{"formula": "Na3As-type Li3P", "case": "(10-10) surface", "xc": "DFT-r2SCAN", "γ_surf [J/m2]": 0.6}
{"formula": "La3Ni2In7", "sg": "Cmmm", "xc": "DFT-r2SCAN", "cell volume per atom [A^3/atom]": 25}
{"formula": "kesterite Ag2ZnGeS4", "xc": "DFT-HSE06", "computed direct band gap [eV]": 2.16, "experimental value": "Ag2ZnGeS4 (tetragonal, I-42m): band gap 2.5 eV"}
{"formula": "murdochite-type Ni6MnO8", "sg": "Fm-3m, no. 225", "xc": "DFT-HSE06", "cell volume per atom [A^3/atom]": 10, "experimental value": "volume 9.60 Å³/atom (diffraction)"}
{"formula": "PtCrO4", "sg": "Cmmm, no. 65", "xc": "DFT-r2SCAN", "ρ [g/cm^3]": 8.46, "energy relative to competing phases [meV per atom]": 6, "cohesive energy (E_coh) [eV atom⁻¹]": 4.82}
{"formula": "Li2Co5GeB2", "sg": "P4/mbm, no. 127", "case": "double counting: fixed, bands: r2scan, kelvin: 600", "xc": "r2SCAN+DMFT at 600 K with a fixed double counting, paramagnetic", "energy gap from paramagnetic DMFT [eV]": 0.0, "DMFT mass enhancement": 1.49, "DMFT persistent local moment [μB]": 0.21, "instantaneous on-site magnetic moment m_inst (DMFT) [μB]": 1.369}
{"formula": "CrB2", "sg": "R-3m", "xc": "DFT-r2SCAN", "shear modulus G [GPa]": 251, "Young's modulus [GPa]": 580, "experimental value": "CrB2 (P6/mmm): shear modulus 175 GPa (single crystal, 300 K, rectangular parallelepiped resonance), Young's modulus 540 GPa"}
{"formula": "Sc2WO6", "sg": "P42/mnm", "xc": "DFT-HSE06", "computed E_gap [eV]": 4.0}